Within DFT (r2SCAN), a Pb atom occupying a Ca lattice site in CaYS2 (R-3m) (1 out of 7) is found to have a density of states within about 0.4 eV of the Fermi energy of 0.360 states/eV per atom. Within vdW-DF3-opt2, a neutral H interstitial defect in GeSiC (P1) (48 atoms per supercell) is found to have a density of states within about 0.4 eV of the Fermi energy of 0.107 states/eV per atom. Within DFT (r2SCAN), a Ge atom occupying a Si lattice site (4-fold site) in Zr2NiSi2 (C2/m) (1 out of 12) is found to have a density of states within about 0.4 eV of the Fermi energy of 0.510 states/eV per atom. Sc3Cu2Zn (P4/mmm) was studied in MS-PBEl, where its density of states within about 0.4 eV of the Fermi energy equals 0.707 states/eV per atom. Within DFT (r2SCAN), a Cd atom occupying a Ga lattice site in MAX-phase niobium gallium carbide (1 out of 8) is found to have a density of states within about 0.4 eV of the Fermi energy of 0.390 states/eV per atom. Within DFT (r2SCAN), Pt9Pd2Au (P4/mmm) is found to have a density of states within about 0.4 eV of the Fermi energy of 1.373 states/eV per atom. In the lab, Mn4Ir7Ge6 (Im-3m) shows an ordered moment of 4.11 μB (for Mn, 10 K, neutron powder diffraction). Within HISS, Mn4Ir7Ge6 (Im-3m) (remark: not the ground state) is found to have a density of states within about 0.4 eV of the Fermi energy of 0.236 states/eV per atom, a spin polarization near the Fermi level of 61.30 % and a largest local spin magnetic moment μ_spin of 4.513 μ_B. Within DFT-PBEsol, a neutral U antisite on the Ir site (next to 6 Sn and 3 U) in UIrSn (P-62m) (27 atoms per supercell) is found to have a density of states within about 0.4 eV of the Fermi energy of 1.962 states/eV per atom, a spin polarization near the Fermi level of 58.50 % and a M_tot per cell of 20.44 μ_B.